Simulation summary

Task: estimate the HSE06 hybrid DFT result for CaMg2F6 in P-31m.
Answer: calculated smallest direct gap 9.64 eV

In experiments on LiGaSe2 (I-42d), the band gap is 3.4 eV (powder, optical band gap).
Q: What does HSE06 hybrid DFT give for tetragonal LiGaSe2 in I-42d, tetragonal?
A: The calculated smallest direct gap is 3.24 eV.

Task: estimate the HSE06 hybrid DFT result for cubic Zn4Ga6O12S in I-43m, cubic.
Answer: calculated smallest direct gap 4.02 eV and bandgap calculated with spin–orbit coupling (SOC) 4.01 eV

Task: estimate the r²SCAN+rVV10 result for trigonal Sr2MgCl6 in P-3, trigonal.
Answer: calculated smallest direct gap 5.90 eV

Q: What does HSE06 hybrid DFT give for Na2BaBi3TcO13 in P-3?
A: The calculated smallest direct gap is 2.72 eV and the bandgap calculated with spin–orbit coupling (SOC) is 2.70 eV.

Q: What does HSE06 hybrid DFT give for orthorhombic Mg3ZnN2F2 in Imm2, orthorhombic?
A: The calculated smallest direct gap is 2.98 eV.

Q: What does HSE06 hybrid DFT give for rhombohedral KYTe2 in R-3m, rhombohedral?
A: The calculated smallest direct gap is 3.03 eV, the bandgap calculated with spin–orbit coupling (SOC) is 1.71 eV, the mass density is 4.46 g cm⁻³ and the energy above the convex hull of competing phases is -142 meV/atom.

Q: What does r²SCAN+U give for Ni5Rh2O8 in Immm?
A: The calculated smallest direct gap is 0.63 eV.

Task: estimate the HSE06 hybrid DFT result for orthorhombic Ta2SbO6F3 in I222, orthorhombic.
Answer: calculated smallest direct gap 5.34 eV

Q: What does HSE06 hybrid DFT give for Cs7TlSbTe4F23 in P1?
A: The calculated smallest direct gap is 3.01 eV.

In experiments on Sb2O5 (C2/c), the density is 6.7 g/cm³.
Q: What does HSE06 hybrid DFT give for orthorhombic Sb2O5 in Pccn, orthorhombic?
A: The calculated smallest direct gap is 2.71 eV and the mass density is 6.23 g cm⁻³.

Q: What does HSE06+D3 give for MgAl2Si2As2 in R-3m?
A: The calculated smallest direct gap is 2.31 eV, the bandgap calculated with spin–orbit coupling (SOC) is 0.43 eV, the mass density is 3.36 g cm⁻³ and the energy above the convex hull of competing phases is 59 meV/atom.